Simulation summary

A neutral Cu vacancy (site 2 of 2) in Cu4In3GaO8 (P-3m1) (48-atom cell) was studied in DFT (PBEsol), where its average nearest-neighbor outward relaxation at the defect site equals 0.088 Å and its maximum change in position of a host atom equals 0.125 Å.
In replacing Sn (In$_{Sn}$) (site 1 of 2) in Sn$_{2}$Si$_{3}$C$_{2}$Ge$_{3}$ (P1) (1 in 6) was studied in SevenNet-l3i5 (machine-learned potential) (remark: doubtful: it relaxed to a cell whose proportions differ from the given one's by over 8%), where its substitutional energy equals -0.1 eV.
Within DFT (PBEsol), the (11$\bar{2}$0) facet of SnCdP$_{2}$ (R3m) (4.2 Å film) is found to have a mean nearest-neighbour (NN) spacing of 2.451 Å, a film thickness measured between the outermost atomic centers of 2.924 Å and a minimum distance between any two atoms of 2.429 Å.
Within DFT (PBEsol), the (110) surface of MoRu2Al (Fm-3m) (6.4 Å film) is found to have a DOS within ~0.2 eV of E$_{F}$ of 0.702 states/eV per atom.
The (11$\bar{2}$0) facet of Sc$_{2}$Y$_{2}$Si$_{3}$ (P$\bar{6}$m2) (11.8 Å film) was studied in DFT (PBE), where its work function equals 3.3 eV.
The (010) facet of AlNa$_{3}$GeSe (Ima2) (6.9 Å film) was studied in PBEsol+D3(BJ), where its conduction band minimum below the vacuum level equals 1.5 eV.
Within DFT-LDA, the (111) facet of L12-ordered CuAu$_{3}$ (11.5 Å film) (remark: doubtful: it includes the strain energy of another functional's geometry) is found to have an E$_{surf}$ of 1.3 J m-2.
hexagonal NiTe (under +0.5% of biaxial strain in the (0001) plane) was studied in r2SCAN meta-GGA, where its DOS within ~0.4 eV of E$_{F}$ equals 0.609 states/eV per atom.
Sb$_{2}$As$_{2}$Se$_{3}$Te$_{3}$ (Cm) was studied in PBE+D3(BJ), where its a equals 6.971 Å, its cell length b equals 4.025 Å and its unit-cell parameter c equals 19.09 Å.
Al4N3P (P3m1) was studied in DFT (PBEsol), where its a equals 3.266 Å, its unit-cell parameter c equals 10.81 Å, its mass per unit volume equals 3.009 g/cm^3, its mean nearest-neighbour (NN) spacing equals 1.948 Å and its minimum distance between any two atoms equals 1.901 Å.
Zr substituting for V in Ti2TaVSi4 (Pmm2) (1 in 4) was studied in DFT (PBE), where its DOS within ~0.4 eV of E$_{F}$ equals 0.587 states/eV per atom.
1T-TiS2 (P-3m1) was studied in GFN1-xTB (tight binding) (remark: doubtful: it relaxed to a cell whose proportions differ from the given one's by over 8%), where its DOS within ~0.4 eV of E$_{F}$ equals 0.576 states/eV per atom.
CuLa$_{4}$LiO$_{8}$ (Cmmm) was studied in HSEsol, where its calculated widest DOS gap near the Fermi level E$_{F}$ equals 2.444 eV and its calculated E$_{LUMO}$ − E$_{HOMO}$ equals 2.444 eV.
A (010) film of PbTe (about 8 Å thick) was studied in rSCAN, where its ionisation energy equals 5.0 eV.
Within DFT (PBEsol), the (110) surface of RuNiGe2 (P4/mmm) (4.3 Å film) is found to have an E$_{surf}$ of 1.1 J m-2.
Within DFT (PBE), fcc In is found to have a volume of 28 Å3/atom. Experiment gives In (I4/mmm) a volume of 26.02 Å³/atom (diffraction).